[DFT-r2SCAN] K2AlF6 (space group P-3m1): single-crystal elastic constant C33 = 48.42 GPa, single-crystal elastic constant C44 = 15.98 GPa, ν (Hill average) = 0.312, v_L (polycrystal) = 4.415 km/s, polycrystalline shear wave velocity = 2.310 km/s, Debye temperature Θ_D from the average sound velocity = 322.2 K
[DFT-PBEsol] AgCu2Pt (space group I-4m2): single-crystal elastic constant C33 = 225.1 GPa, single-crystal elastic constant C44 = 62.65 GPa, isotropically averaged Drude plasma energy = 6.567 eV, ab-plane unscreened plasma frequency = 6.551 eV, unscreened plasma frequency along c = 6.599 eV, orientationally averaged ρλ figure of merit = 9.427 10⁻¹⁶ Ω m²
[DFT-PBEsol] Ta8Cu (space group I4/mmm): single-crystal elastic constant C33 = 277.1 GPa, single-crystal elastic constant C44 = 81.01 GPa, ν (Hill average) = 0.351, v_L (polycrystal) = 4.207 km/s, polycrystalline shear wave velocity = 2.016 km/s, Debye temperature Θ_D from the average sound velocity = 262.1 K
[DFT-PBEsol] tetragonal intermetallic Zr₃NbPd₂ (space group P4/mmm): single-crystal elastic constant C33 = 164.3 GPa, single-crystal elastic constant C44 = 43.58 GPa, isotropically averaged Drude plasma energy = 4.619 eV, ab-plane unscreened plasma frequency = 4.824 eV, unscreened plasma frequency along c = 4.181 eV, orientationally averaged ρλ figure of merit = 8.919 10⁻¹⁶ Ω m²
[DFT-PBEsol] TiW4 (space group R-3m): single-crystal elastic constant C33 = 409.9 GPa, single-crystal elastic constant C44 = 129.9 GPa, ν (Hill average) = 0.316, v_L (polycrystal) = 5.079 km/s, polycrystalline shear wave velocity = 2.633 km/s, Debye temperature Θ_D from the average sound velocity = 351.4 K
[DFT-PBEsol] tetragonal HfTiCN (space group I4₁md): single-crystal elastic constant C33 = 542.8 GPa, single-crystal elastic constant C44 = 177.7 GPa, ν (Hill average) = 0.205, v_L (polycrystal) = 7.383 km/s, polycrystalline shear wave velocity = 4.497 km/s, Debye temperature Θ_D from the average sound velocity = 669.1 K; vs experiment: HfTiCN (alloy, Fm-3m): Poisson's ratio 0.21 (sound velocity)
[DFT-PBEsol] tetragonal barium ruthenium nickel arsenide (BaRuNiAs₂) (space group I-4m2): single-crystal elastic constant C33 = 104.8 GPa, single-crystal elastic constant C44 = 43.49 GPa, ν (Hill average) = 0.284, v_L (polycrystal) = 4.319 km/s, polycrystalline shear wave velocity = 2.373 km/s, Debye temperature Θ_D from the average sound velocity = 290.9 K
[DFT-PBEsol] tetragonal intermetallic Mo₄Al (space group I4/m): single-crystal elastic constant C33 = 390.7 GPa, single-crystal elastic constant C44 = 125.1 GPa, isotropically averaged Drude plasma energy = 4.082 eV, ab-plane unscreened plasma frequency = 3.919 eV, unscreened plasma frequency along c = 4.388 eV, orientationally averaged ρλ figure of merit = 13.07 10⁻¹⁶ Ω m²